When Hf3MoAs6 in Pmc21 is calculated with r2SCAN+rVV10, the formation energy per atom is -0.78 eV/atom.
When BCN in P2/m is calculated with r2SCAN, the rigidity modulus is 439 GPa and the Young's modulus (Y) is 965 GPa.
When Y4Rh7Ge6 in Cmmm is calculated with r2SCAN, the volume is 17.2 A^3/atom.
We ran r2SCAN on Rb8Ag2WS8 in C2 and found that its total magnetic moment per atom is 0.00 Bohr magnetons per atom.
We ran r2SCAN+rVV10 on Fe2AuAs in Cm and found that its formation energy per atom is 0.01 eV/atom.
When Ag4P3 in C2/m is calculated with r2SCAN+rVV10, the formation energy per atom is 0.02 eV/atom.
When rutile-type palladium difluoride is calculated with HSE06, the formation energy per atom is -1.39 eV/atom. Experimentally, it has a formation enthalpy of -495 kJ/mol (at 298 K, by solution calorimetry).
When Ba4MnFeNbSbO12 in P42mc is calculated with r2SCAN, the rigidity modulus is 86 GPa and the Young's modulus (Y) is 214 GPa.
When beryllium silicon nitride (BeSiN2) in P3m1 is calculated with r2SCAN, the formation energy per atom is -1.05 eV/atom.
We ran r2SCAN on Mn2RhO6 in P-31m and found that its volume is 9.4 A^3/atom.
When BaNi2Al in P6/mmm is calculated with r2SCAN, the total magnetic moment per atom is 0.00 Bohr magnetons per atom.
When Ba4TiTa3O12 in P4/mmm is calculated with PBEsol, the mass density is 8.32 g/cm3, the decomposition energy ΔEd (compound minus competing phases) is 2 meV/atom and the Fermi-level density of states is 0.22 per eV per atom.